Calculated properties

When orthorhombic cesium lead iodide (CsPbI3) (No. 63) ((001) biaxial strain, ε = +0.8%) is calculated with HSE, the calculated minimum direct band gap is 3.127 eV and the median optical transition energy E_med is 5.478 eV.

When HgZn3STe3 (R3m) is calculated with r²SCAN, the V/N is 27.8 Å³/atom.

We ran SCAN on tetragonal Mn2RuInN (No. 123) and found that its magnetic moment is 1.32 μB per atom.

When triclinic C5H5N3O (No. 2) is calculated with HSE06+D3, the V/N is 9.5 Å³/atom. Experiment gives it a volume of 9.55 Å³/atom (10 K, diffraction).

When monoclinic PbCdSn4S6 (No. 10) (under 8 GPa) is calculated with HSE, the calculated energy band gap is 0.00 eV.

When Ca3FeNb2O9 (P-3m1) is calculated with SevenNet-0 (machine-learned potential), the V/N is 13.3 Å³/atom.

When orthorhombic gallium tantalate (GaTaO4) (No. 30) is calculated with evGW0@r²SCAN, the calculated energy band gap is 5.50 eV. Experimentally, GaTaO4 (P2/c) has a band gap of 4.61 eV (powder, diffuse reflectance).

When tetragonal In4PBi2Sb (No. 82) is calculated with r²SCAN, the V/N is 34.0 Å³/atom.

We ran LDA on orthorhombic BaSr2RhO5 (No. 71) and found that its V/N is 14.4 Å³/atom.

We ran r²SCAN on orthorhombic TiCoGa2 (No. 63) and found that its density is 7.337 g/cm^3, its mean nearest-neighbour distance is 2.390 Å, its cell length a is 3.966 Å, its lattice constant b is 9.105 Å, its length of lattice vector c is 6.173 Å and its ⟨dNN⟩ (Ti site, 13-fold coordination) is 2.865 Å.

When rhombohedral B5AlN4P2 (No. 146) (+1% equibiaxial strain in (0001), other strain components zero) is calculated with PBE0, the calculated energy band gap is 4.10 eV.

When tetragonal Ta2V2HfCr7Mo4 (No. 121) is calculated with GGA-PBEsol, the formation energy from the elements is 0.07 eV per atom.

We ran r²SCAN on Zr2TaNbGe2 (Immm) (+2.4% biaxial strain in the (001) plane, other dimensions held) and found that its total energy per atom referenced to zero strain is 22.85 meV/atom and its direction-averaged in-plane stress σip (positive for tension) is 7.838 GPa.

We ran HSE on trigonal In3Al3N5Sb (No. 156) and found that its density of states N(E) averaged over approximately EF ± 0.4 eV is 0.077 states/eV per atom.

When tetragonal LuCoC2 (No. 129) is calculated with AM05, the density of states N(E) averaged over approximately EF ± 0.2 eV is 0.204 states/eV per atom.

When tetragonal CoNi3Ge2 (No. 99) (same cell size and shape as PtNi3Ge2) is calculated with PBEsol+SOC, the magnetic moment is 0.07 μB per atom.

We ran HISS on Ni2AgCu5 (C2/m) and found that its magnetic moment is 0.23 μB per atom.

We ran vdW-DF on monoclinic Ti2CuAl (No. 11) (-2.4% strain applied along the [100] axis) and found that its density of states N(E) averaged over approximately EF ± 0.2 eV is 0.758 states/eV per atom.

We ran LDA on trigonal Hf2Mn4Al3 (No. 164) and found that its density of states N(E) averaged over approximately EF ± 0.2 eV is 0.676 states/eV per atom, its spin polarization near EF is -85.53 %, its maximum site-projected spin moment is 1.280 Bohr magnetons, its magnetocrystalline anisotropy K per atom (K > 0 for an easy axis) is 0.153 meV/atom, its K_MCA (> 0 for an easy axis) is 1.775 MJ/m³ and its atomic orbital magnetic moment (most magnetic element) is 0.022 Bohr magnetons.

When rhombohedral HgGa4As4S (No. 160) ((10-10) biaxial strain, ε = +1.2%) is calculated with r²SCAN, the conduction-band effective mass is 0.04 mₑ.

When cubic VRh3 (No. 221) ((111) biaxial strain, ε = +2.4%) is calculated with LDA, the V/N is 13.4 Å³/atom. When unstrained VRh3 (Pm-3m) is measured, the volume is 13.55 Å³/atom (diffraction).

We ran MACE-MPA-0 (machine-learned potential) on tetragonal Ca4ZnO5 (No. 79) and found that its V/N is 13.4 Å³/atom.

We ran r²SCAN+D3(BJ) on orthorhombic carbon ditelluride (CTe2) (No. 60) ((001) biaxial strain, ε = +1.6%) (remark: doubtful) and found that its conduction-band effective mass is 0.79 mₑ.

When rhombohedral SrSnF6 (No. 166) is calculated with r²SCAN (remark: doubtful: the cell is unstable against strain in DFT), the elastic stiffness c44 is 16.99 GPa, the νH is 0.384, the isotropic aggregate VP is 4.230 km/s, the speed of sound (shear waves, polycrystal) is 1.837 km/s and the Debye temperature derived from elastic moduli is 258.0 K.

We ran r²SCAN on orthorhombic Pd2InSn (No. 47) and found that its density is 10.04 g/cm^3, its mean nearest-neighbour distance is 2.800 Å, its cell length a is 4.004 Å, its lattice constant b is 8.528 Å, its length of lattice vector c is 8.649 Å and its ⟨dNN⟩ (In site, 12-fold coordination) is 3.006 Å.

We ran LDA on ZrTa6C7 (C2/m) (+3% biaxial strain in the (001) plane) and found that its density of states N(E) averaged over approximately EF ± 0.4 eV is 0.323 states/eV per atom.

We ran EAM (force field) on orthorhombic Au9CuAg2 (No. 65) (under 8 GPa) and found that its V/N is 15.8 Å³/atom.

When Y6GeTe3Se2 (C2/m) is calculated with GGA-PBEsol, the V/N is 25.9 Å³/atom.

We ran HSE on tetragonal BaAg2GaSe4 (No. 121) and found that its formation energy from the elements is -0.88 eV per atom.

We ran r²SCAN on orthorhombic UCo2Si2 (No. 69) (remark: doubtful) and found that its V/N is 14.7 Å³/atom.

We ran LDA on CrAl2 (P6/mmm) and found that its density of states N(E) averaged over approximately EF ± 0.2 eV is 0.713 states/eV per atom.

We ran HSE on monoclinic Na2CdSnSSe3 (No. 8) and found that its formation energy from the elements is -0.84 eV per atom.